With PW91, we obtain for a (11-20)-oriented surface of VSe in P63/mmc (film thickness 3.6 Å) (remark: not the ground state) a net magnetic moment μ of 1.06 μB per atom.
Calculations on the (110) surface of Heusler Ni2MnSn in Fm-3m (4.2 Å film) with MACE-MPA-0 (machine-learned potential) yield a specific surface energy of 1.20 J/m^2.
Calculations on vanadium substituting for Ti in ordered Hf0.75Ti0.25N in Pm-3m (substitution level 1/4) with LAK (remark: doubtful: it includes the strain energy of another functional's geometry) yield an energy of substitution of 1.48 eV.
With HSE06@PBE, we obtain for the (11-20) surface of CsICl2 in R-3m (9.0 Å film) a CBM depth below vacuum of 3.18 eV.
Calculations on a (110)-oriented surface of ZB InP (film thickness 12.5 Å) with HSE06@PBE yield a calculated lowest direct bandgap of 1.785 eV. In experiments on bulk InP (sphalerite, F-43m), the band gap is 1.35 eV (at Γ).
Calculations on a (100)-oriented surface of pyrite-type PdSe2 (film thickness 9.3 Å) with GGA-PBEsol yield a specific surface energy of 0.35 J/m^2.
Calculations on a (100)-oriented surface of Cu2NiSn in Pmn21 (film thickness 6.4 Å) with GGA-PBEsol yield an average DOS within approximately ±0.2 eV of the Fermi level of 0.519 states/eV per atom.
Calculations on a (001)-oriented surface of BiPO4 in Cmcm (film thickness 10.8 Å) with r2SCAN meta-GGA yield a CBM depth below vacuum of 3.14 eV.
With GGA-PBE, we obtain for NaBiO2 in C2/c an enthalpy of formation of -1.38 eV/atom.
Calculations on Ni3Al4 in C2/m with MEAM (force field) (remark: doubtful: it relaxed to a cell whose proportions differ from the given one's by over 8%) yield an average volume per atom of 12.7 Å³/atom.
With PBEsol+D3, we obtain for a 2D sheet of ordered InSe0.5S0.5 in P21/m (number of layers: 1) a calculated Eg of 1.82 eV.
Calculations on CrCTe in Pmn21 with GGA-PBE yield a net magnetic moment μ of 0.73 μB per atom.
With revTPSS, we obtain for a sheet of In3Ga3Se4Te2 in Cm (2 layers) (remark: doubtful) a CBM depth below vacuum of 4.11 eV.
Calculations on hexagonal WO3 in P6/mmm with GGA-PBEsol yield a lattice parameter a of 7.403 Å, a length of lattice vector c of 3.808 Å, a ρ of 6.390 g/cc, a mean nearest-neighbour distance of 1.905 Å and a closest atom–atom distance of 1.904 Å. In experiments on it, a = 7.298, c = 3.899 Å (powder, diffraction). In experiments on WO3 (P21/c), the density is 7.16 g/cm³ (crystalline, approximate).
With HSE06@PBE, we obtain for GaS in R-3m a calculated largest energy gap near the Fermi level of 2.278 eV and a calculated E_LUMO − E_HOMO of 2.278 eV. In experiments on GaS (3-layer polytype, R-3m), the band gap is 2.55 eV (film, room-temperature photoluminescence).
Calculations on a (11-20) surface slab of SrPbCl4 (≈8-Å-thick layer, film plane {110} in the underlying cubic frame) with PBE0@PBE yield a calculated lowest direct bandgap of 5.545 eV.
Calculations on a (010)-oriented surface of Cs4PdNiSb4 in C2/m (film thickness 15.1 Å) with GGA-PBE (remark: doubtful: it includes the strain energy of another functional's geometry) yield a specific surface energy of 0.13 J/m^2.
With vdW-DF-cx, we obtain for a 2D sheet of NbSSe in R3m (number of layers: 1) (remark: doubtful) a work function of 5.82 eV.
Calculations on a (100) surface slab of TaWGe2Si2 (≈8-Å-thick layer with the outermost Ge substituted by Pt, indices in the ordered crystal's lattice basis) with GGA-PBE yield a work function of 4.78 eV.
Calculations on a (001)-oriented surface of Ni3Sn4 in C2/m (film thickness 5.1 Å) with GGA-PBE yield a mean nearest-neighbour distance of 2.559 Å, a slab thickness between the outermost nuclei of 3.023 Å and a closest atom–atom distance of 2.536 Å.
Calculations on TaNb2N3 in P-62m with GGA-PBE yield an average volume per atom of 10.7 Å³/atom.
Calculations on SrPbCuO3 in Imm2 with MACE-MPA-0 (machine-learned potential) yield a lowest zone-center optical phonon frequency (negative if imaginary) of -77.12 cm-1.
Calculations on the (100) surface of YPtGa3 in I-4m2 (6.1 Å film) with GGA-PBE yield a work function of 3.97 eV.
With GGA-PBE, we obtain for neutral antisite C on the B sublattice (CB) (next to 5 B and 1 C) in rhombohedral B13C2 (C-rich case, periodic cell with 30 atoms) a defect formation energy of 0.04 eV.
Calculations on Mn substituting for Zn (MnZn) in CdHgZnS3 in P3m1 (at a (0001) biaxial strain of +2% (ordered structure's axes), site fraction 1/4) with optB88-vdW yield an energy of substitution of 0.38 eV.
With GGA-PBE, we obtain for neutral antisite Te on the Ge sublattice (TeGe) in Sn2GeSTe2 in P3m1 (supercell size: 24 atoms) a mean outward displacement of first-shell atoms from the defect site of 0.106 Å and a maximum atomic displacement in the host lattice of 0.507 Å.
With GGA-PBEsol, we obtain for a (110)-oriented surface of ZrSiO4 in I41/amd (film thickness 9.4 Å) a CBM depth below vacuum of 3.56 eV.
With LAK, we obtain for ordered AlAs0.2Sb0.8 in Cm an average volume per atom of 29.2 Å³/atom.
With GGA-PBEsol, we obtain for a neutral missing Y atom (VY) (next to 3 Ge) in ordered Y5Ge1.5Si1.5 in P-62m (vs. pure elements, 32 atoms/cell) (remark: doubtful: it includes the strain energy of another functional's geometry) a defect formation energy of 3.29 eV.
Calculations on a (010)-oriented surface of GaAlB2N4 in Cm (film thickness 4.2 Å) with GGA-PBEsol yield a specific surface energy of 1.61 J/m^2.
Calculations on Li3N in P6/mmm with r2SCAN+D3(BJ) yield a calculated Eg of 1.48 eV. When it is measured, the band gap is 2.2 eV (300 K).
With r2SCAN meta-GGA, we obtain for a (001)-oriented surface of α-TeO2 (film thickness 9.3 Å) a CBM depth below vacuum of 2.68 eV.